DFT results

Within DFT-r2SCAN, BaMn₂P₂ (I4/mmm) is found to have a formation enthalpy of -1.05 eV atom⁻¹.
siderite (FeCO3) (R-3c) was studied in DFT-r2SCAN, where its polycrystalline shear modulus G equals 45.7 GPa, its polycrystalline elastic modulus E equals 122 GPa, its ν_iso equals 0.336, its C11 equals 238 GPa, its C12 equals 132 GPa and its C13 equals 81.5 GPa. Experimentally, FeCO3 (R-3c) has a shear modulus of 51 GPa (siderite, isotropic polycrystalline average), a Poisson's ratio of 0.32 (siderite), a C11 of 229 GPa (by Brillouin spectroscopy), a C12 of 112 GPa (by Brillouin spectroscopy) and a C13 of 75 GPa (by Brillouin spectroscopy). Experimentally, FeCO3 (siderite, R-3c) has a Young's modulus of 125 GPa (film, 298 K, average, polycrystalline corrosion scale grown on carbon steel, Vickers micro-indentation).
Within r2SCAN+rVV10, α-dibismuth triselenide is found to have a C33 of 35.1 GPa, a C44 of 18.1 GPa and a C66 of 30.5 GPa.
Within optB86b-vdW, rock-salt yttrium monosulphide is found to have an incompressibility of 101 GPa. As measured, it has a bulk modulus of 93 GPa (powder, high-pressure energy-dispersive XRD).
ErBiW₂O₉ (Pnma) was studied in vdW-DF-cx, where its formation enthalpy equals -2.41 eV atom⁻¹.
Within optB88-vdW, full-Heusler Ru₂TiGe is found to have a cell length a of 6.078 Å. In the lab, it shows a = 6.034 Å (polycrystal, 300 K, powder X-ray diffraction).
Within r2SCAN+D3, L21 Ru₂MnGe is found to have an average volume per atom of 13.1 Å3/atom.
D019 lanthanum trialuminide was studied in RPBE, where its cell length a equals 6.746 Å and its c-axis lattice parameter equals 4.650 Å. Experiment gives LaAl3 (P63/mmc) a = 6.662, c = 4.609 Å (hexagonal, Mg3Cd type).
hexagonal titanium diboride was studied in DFT-HSE06, where its incompressibility equals 274 GPa. Experiment gives it a bulk modulus of 247.5 GPa.
EuRu4Sb12 (Im-3) was studied in DFT-PBEsol, where its sound velocity, longitudinal equals 4.48 km s⁻¹, its S-wave velocity V_S equals 2.39 km s⁻¹ and its Θ_D equals 276 K. Measurements on it find a Debye temperature of 262 K (filled skutterudite, single crystal, calorimetric, fitted together with an Einstein mode).
CsSmCdSe₃ (Cmcm) (cell and ions relaxed in r2SCAN+rVV10) was studied in DD-RSH-CAM (remark: 4f levels left out), where its theoretical E_g (direct) equals 3.71 eV. Experiment gives CsSmCdSe3 (Cmcm) a band gap of 2.45 eV (single crystal, (001) face).
Within LAK, C15 HfV2 (Fd-3m) is found to have an incompressibility of 124 GPa. In experiments on it, the bulk modulus is 117 GPa (sound velocity).